Computed values

BaNi2Si in Pmmn by hybrid DFT (HSE06) -> volume 19.7 Å^3/atom
Pd2Zr3Ti in P4mm by PET-OMat-S (machine-learned potential) -> volume 19.2 Å^3/atom
Mn3Pb in P63/mmc by DFT (PBEsol) -> volume 14.0 Å^3/atom
Ti3AuN in Pm-3m, +3% biaxial strain in the (001) plane by DFT (r2SCAN) -> volume 14.5 Å^3/atom
KSnAs in P3m1 by DFT (r2SCAN) -> volume 31.9 Å^3/atom; vs experiment: KSnAs (P63mc): volume 31.13 Å³/atom (diffraction)
Ag3PS4 (silver orthothiophosphate) in Pmn2_1, (001) biaxial strain, ε = +0.5% by r2SCAN+D3(BJ)-ATM -> volume 21.1 Å^3/atom; vs experiment: unstrained Ag3PS4 (Pmn21): volume 21.32 Å³/atom (diffraction)
beta-tin monotelluride, -1.5% axial strain in the [001] direction by DFT (r2SCAN) -> volume 31.6 Å^3/atom; vs experiment: unstrained SnTe (Fm-3m): volume 31.55 Å³/atom (diffraction)
InSbTe2Se in P2_1/m by r2SCAN+D3(BJ) -> volume 34.0 Å^3/atom
InAl4N5 in Imm2 by DFT (PBEsol) -> volume 11.3 Å^3/atom
MgCd2ZnTe4 in R3m by hybrid DFT (HSE06) -> volume 33.3 Å^3/atom
B2 VRu in Pm-3m, -2% biaxial strain in the (111) plane by DFT (PBEsol) -> volume 12.8 Å^3/atom; vs experiment: unstrained VRu (Pm-3m): volume 13.50 Å³/atom (diffraction)
Al2GaYN4 in Pmm2, +2.4% axial strain in the [010] direction by DFT (PBEsol) -> volume 12.3 Å^3/atom